| Formula | Space group | Case | Method | Remark | Result | expt. |
|---|---|---|---|---|---|---|
| Al₃GaPAsSb₂ | No. 38 | - | PBEsol | - | longitudinal speed of sound in a polycrystal 5.162 km/s; transverse speed of sound in a polycrystal 2.912 km/s; elastic Debye temperature 329.4 K | - |
| BaCd₂Ge₂ | No. 139 | - | HSE06 | doubtful: it includes the strain energy of another functional's geometry | formation energy -0.39 eV per atom | - |
| Ag₂HgI₄ | No. 111 | - | PET-OMAD-S (machine-learned potential) | - | shear modulus (Hill average) 4.95 GPa; Young's modulus (Hill average) 13.16 GPa; elastic constant C11 15.79 GPa; elastic constant C12 9.78 GPa; elastic constant C13 12.19 GPa; elastic constant C33 18.25 GPa | - |
| Mg₄ZnSe₂Te₃ | No. 160 | - | LDA | - | volume 29.0 Å³ per atom | - |
| Ti₂Mg | No. 12 | - | PBEsol | doubtful: the average over energy may be far from the value at the Fermi level itself, and can even change the other way | density of states within about 0.4 eV of the Fermi level 0.753 states/eV per atom | - |
| GdAuZn2Ga | I-4m2 | - | PBEsol | - | formation energy -0.47 eV per atom | - |
| α-Ti | P63/mmc | +0.5% uniaxial strain along [11-20] | LDA | - | volume 16.2 Å³ per atom | unstrained Ti (P63/mmc): volume 17.66 Å³/atom (diffraction) |
| ordered Sc₀.₆Ga₀.₄N | No. 166 | keeping the Sc₃In₂N₅ lattice | BLYP | - | theoretical band gap 1.06 eV | - |
| Al2P | P-3m1 | - | PET-OMat-S (machine-learned potential) | without LO-TO splitting | highest zone-center phonon 325 cm⁻¹ | - |
| Sr4BaZn | P4/mmm | - | WC | - | density of states within about 0.4 eV of the Fermi level 1.003 states/eV per atom | - |
| chalcopyrite MgGeAs₂ | - | - | LDA | - | formation energy -0.24 eV per atom | - |
| ZrTiPd | No. 63 | - | optB88-vdW | - | formation energy -0.46 eV per atom | - |
| TlGaSSe | P63mc | - | r2SCAN+D3(BJ) | - | lowest optical phonon at the zone centre (negative if imaginary) 16.83 cm⁻¹ | - |
| InB3N4 | Cm | -1% biaxial strain in the (001) plane | evGW@r2SCAN | - | theoretical smallest direct gap 1.715 eV | - |
| Nb2InC | R-3m | - | r²SCAN | - | formation energy -0.50 eV per atom | - |
| CoNiB₂ | No. 38 | 8 GPa | r²SCAN | - | lattice constant a 2.947 Å; lattice constant b 2.863 Å; lattice constant c 7.163 Å; density 7.651 g/cm³; mean distance to the nearest neighbour 1.916 Å; shortest distance from Co to its first shell of neighbours 2.054 Å | - |